Calculated properties

rock-salt NbC, (001) in-plane biaxial strain of +3% / PBEsol+SOC / density of states within about 0.2 eV of the Fermi energy 0.380 states/eV per atom / average Fermi velocity 7.791 10⁵ m/s
Sc4Ag3Rh (Im-3m) / DFT (PBEsol) / bulk modulus B0 106 GPa
In2GaN3 (P-3m1) / DFT (PBEsol) / elastic constant C33 390.0 GPa / elastic constant C44 102.9 GPa / Poisson's ratio νH in the Hill approximation 0.284 / isotropic aggregate VP 6.249 km s⁻¹ / polycrystalline transverse sound velocity 3.431 km s⁻¹ / θD^el 505.1 K
rock-salt SrTe (Fm-3m) / DFT (r2SCAN) / volume per atom 38 Å³/atom
cubic ReO3 (Pm-3m), +2.4% biaxial strain in the (001) plane, other dimensions held / DFT (PBEsol) (remark: doubtful) / density of states within about 0.2 eV of the Fermi energy 0.230 states/eV per atom
TiCd (P4/nmm), +3% biaxial strain in the (001) plane / DFT (PBEsol) / volume per atom 19 Å³/atom; vs measured: unstrained TiCd (P4/nmm): volume 18.88 Å³/atom (diffraction)
rock-salt PbSe / GFN1-xTB (tight binding) / isotropic aggregate VP 4.191 km s⁻¹ / polycrystalline transverse sound velocity 2.279 km s⁻¹ / θD^el 255.4 K; vs measured: longitudinal speed of sound 3200 m/s (300 K, ultrasonic pulse-echo), transverse speed of sound 1750 m/s (300 K, ultrasonic pulse-echo), Debye temperature 141 K (rock-salt)
tetragonal rutile SnO2, pressurized to 3 GPa / DFT (PBEsol) / calculated minimum direct band gap 0.994 eV; vs measured: SnO2 (tetragonal, P42/mnm) at ambient pressure: band gap 3.6 eV
Ba2N (R-3m), +6.75% [11-20]/[0001] shear strain / DFT (PBE) / density of states within about 0.2 eV of the Fermi energy 0.655 states/eV per atom / average Fermi velocity 2.758 10⁵ m/s
ScAl2N3 (I-4m2) / DFT (PBEsol) (remark: without LO-TO splitting) / highest Γ-point phonon frequency 745 cm-1
ScAlN2 (P-4m2), on the lattice of GaAlN2 / DFT-LDA / harmonic mean of the directional hole effective masses 1.551 m₀
Ni3Se2 (R32), in the Ni3S2 lattice / DFT (PBEsol) / calculated energy band gap 0.0 eV
SrSn2Sb2 (P-3m1) / DFT (PBE) / volume per atom 35 Å³/atom
B1 SrSe, (001) in-plane biaxial strain of -1.5% / PET-OMat-S (machine-learned potential) / energy relative to the unstrained structure 4.562 meV/atom / average in-plane normal stress (+ tensile, − compressive) -1.639 GPa
NbSiAs (P4/nmm), +2% biaxial (001) strain at constant perpendicular cell length / DFT (PBEsol) / density of states within about 0.2 eV of the Fermi energy 0.256 states/eV per atom / unscreened plasma energy averaged over polarisation directions 1.969 eV / intraband plasma energy for polarisation parallel to the basal plane 1.983 eV / free-carrier plasma energy in the c direction 1.939 eV / direction-averaged resistivity scaling figure of merit (ρ0λ) 54.97 10⁻¹⁶ Ω m² / ρ0λ within the basal plane 52.87 10⁻¹⁶ Ω m²
ZrWN (P4/nmm) / DFT (r2SCAN) / density of states within about 0.2 eV of the Fermi energy 0.842 states/eV per atom / unscreened plasma energy averaged over polarisation directions 4.190 eV / intraband plasma energy for polarisation parallel to the basal plane 4.647 eV / free-carrier plasma energy in the c direction 3.080 eV / direction-averaged resistivity scaling figure of merit (ρ0λ) 9.922 10⁻¹⁶ Ω m² / ρ0λ within the basal plane 8.338 10⁻¹⁶ Ω m²
zinc-blende MgSe (F-43m) / PBE+D3(BJ) / calculated energy band gap 2.7 eV; vs measured: band gap 4.05 eV (zinc blende, 300 K)
W7Ti (P-4m2) / PET-MAD-S 1.6 (machine-learned potential) / heat of formation 0.0 eV per atom
BeZnSeTe (P3m1) / DFT (PBEsol) / lowest zone-center optical phonon frequency (negative if imaginary) 58.32 cm-1 / average electronic part of the relative permittivity 7.432 / zero-frequency electronic refractive index (directional average) 2.726
AlBNP (P3m1) / GW (G0W0@PBE) / calculated minimum direct band gap 2.372 eV
purple plague (AuAl2) (Fm-3m) / PBE+D3(BJ) / density of states within about 0.4 eV of the Fermi energy 0.297 states/eV per atom / unscreened plasma energy averaged over polarisation directions 7.633 eV / direction-averaged resistivity scaling figure of merit (ρ0λ) 10.11 10⁻¹⁶ Ω m²
MgZnO2 (P4/mmm) / AM05+U / calculated energy band gap 2.4 eV; vs measured: Mg0.5Zn0.5O (alloy): band gap 4.5 eV (film, metastable solid solution)
BaZn (Pm-3m), in the BaCd lattice / DFT (r2SCAN) / density of states within about 0.2 eV of the Fermi energy 0.799 states/eV per atom / average Fermi velocity 5.844 10⁵ m/s / unscreened plasma energy averaged over polarisation directions 4.530 eV / direction-averaged resistivity scaling figure of merit (ρ0λ) 15.53 10⁻¹⁶ Ω m²
CsCl-type ScAg, under uniaxial strain of +3% in the [001] direction / DFT (r2SCAN) / lowest zone-center optical phonon frequency (negative if imaginary) 161.7 cm-1
B2 MgLa (Pm-3m), under uniaxial strain of -1% in the [001] direction / DFT (r2SCAN) / ρ0λ within the basal plane 15.53 10⁻¹⁶ Ω m² / c-axis resistivity–mean free path product 16.40 10⁻¹⁶ Ω m² / energy relative to the unstrained structure 0.225 meV/atom / uniaxial stress (tension positive) -0.241 GPa
BN (F-43m) / DFT (PBEsol) / a 3.607 Å / ρ_calc 3.512 g/cc / average nearest-neighbour interatomic distance 1.562 Å / shortest B–X distance (X in the first shell) 1.562 Å / distance from boron to the furthest atom in its first coordination sphere 1.562 Å; vs measured: a = 3.615 Å (zinc blende, high-pressure form), density 3480 kg/m³, or 3.48 g/cm³ (cubic (β))
CoCuAg2 (Fm-3m) / DFT (PBEsol) / magnetic moment 0.4 μB per atom
MgPb3S4 (Pm-3m) / DFT (PBEsol) (remark: doubtful: the cell and its end members may not have kept one structure) / mixing energy relative to PbS and MgS in the Fm-3m structure 107.6 meV/atom
Ag, pressurized to 6 GPa / PET-OMAD-S (machine-learned potential) / bulk modulus B0 138 GPa; vs measured: Ag (Fm-3m) at ambient pressure: bulk modulus 103.8 GPa (300 K, adiabatic)
Mo2AsSb (P-6m2) / PET-OMAD-S (machine-learned potential) / lowest zone-center optical phonon frequency (negative if imaginary) 151.9 cm-1
Be (P63/mmc), -2.4% uniaxial strain along [0001] / DFT (r2SCAN) (remark: doubtful) / electron-phonon resistivity at 300 K 3 μΩ·cm; vs measured: unstrained Be (P63/mmc): resistivity 3.56 μΩ cm (polycrystal, 293 K, handbook value)
TaMoN (R3m) / DFT (r2SCAN) / density of states within about 0.2 eV of the Fermi energy 0.583 states/eV per atom / average Fermi velocity 3.695 10⁵ m/s / VRH shear modulus G 56.84 GPa / polycrystalline Young's modulus (Hill) 160.4 GPa / elastic constant C11 385.5 GPa / elastic constant C12 263.5 GPa